Formula, Space group, Case, Method, Atomic volume [Å³ per atom], experimental value
monoclinic Gd₂Mn₂O₇ (gadolinium manganese oxide), "C2/m, no. 12", "ε_[100] = -1.2%, uniaxial", r²SCAN, 14.7, -
Sb2O3, P63mc, at 8 GPa, PBEsol, 12.7, Sb2O3 (Fd-3m) at ambient pressure: volume = 17.10 Å³/atom (diffraction)
monoclinic ordered Cd₀.₄Zn₀.₆Se₀.₂S₀.₂Te₀.₆, "Cm, no. 8", "Cm site ordering, fraction of unlike pairs = 67%", Stillinger-Weber (force field), 27.4, -
hexagonal ordered Zr₂Zn₀.₅Cd₀.₅C, "P6̄m2, no. 187", -, PET-MAD-S 1.6 (machine-learned potential), 17.6, -
orthorhombic intermetallic Ag₇Ga, "Pmmm, no. 47", -, PET-OMAD-S (machine-learned potential), 16.5, -
orthorhombic intermetallic Co₅Ni₃, "Cmmm, no. 65", "ε_[100] = +0.75%, uniaxial", PBEsol, 10.4, -
C6N6S3, P21, -, rVV10, 15.9, C6N6S3 (Pbca): volume = 18.88 Å³/atom (diffraction)
tetragonal Al₄GaN₂P₃, "I4̄m2, no. 119", -, PBEsol, 15.7, -
GeI3, R-3, +1.5% biaxial strain in the (10-10) plane, HSE06+D3, 47.8, -
cubic elemental chromium, "Im3̄m, no. 229", -, LDA, 10.9, volume = 11.99 Å³/atom (diffraction)
hexagonal MnCoGe (manganese cobalt germanide), "P6̄2m, no. 189", -, PBEsol, 12.5, -
tetragonal intermetallic TiCoPtAl, "P4₂22, no. 93", -, MS-PBEl, 13.7, -
rhombohedral lithium aluminum diselenide, "R3m, no. 160", -, PBEsol+D3(BJ), 21.8, -
trigonal O₆SbYZr, "P312, no. 149", -, PBEsol, 13.2, -
rhombohedral aluminium antimonide, "R3̄m, no. 166", at 6 GPa, PBEsol, 20.5, AlSb (F-43m) at ambient pressure: volume = 28.86 Å³/atom (diffraction)
rhombohedral Lu₂SnSe (lutetium tin selenide), "R3̄m, no. 166", -, HSE06, 26.0, -
trigonal Ge₆SiSn₅, "P3m1, no. 156", under biaxial strain of -1% in the (0001) plane, AM05, 27.3, -
orthorhombic intermetallic TaCoNi₂, "Amm2, no. 38", under biaxial strain of -1.5% in the (001) plane, CHGNet 0.3.0 (machine-learned potential), 12.1, -
orthorhombic Pb₃MgS₄ (lead magnesium sulfide), "Pmm2, no. 25", -, PBEsol, 24.4, -
tetragonal Ag₄InSn₂Sb (silver indium tin antimonide), "I4/mmm, no. 139", -, MACE-MPA-0 (machine-learned potential), 24.6, -
hexagonal Cs₂AgCuTe₂ (cesium silver copper telluride), "P6̄m2, no. 187", -, HSE06, 36.5, -
trigonal UBi₂O₆ (uranium bismuth oxide), "P3̄m1, no. 164", under biaxial strain of +0.5% in the (0001) plane, PBEsol+SOC, 13.8, -
tetragonal ordered Cd₀.₂Hg₀.₈Se₀.₄Te₀.₆, "I4̄m2, no. 119", -, r²SCAN, 33.1, -
FePtNi14, Amm2, -1.5% biaxial strain in the (100) plane, EAM (force field), 10.8, -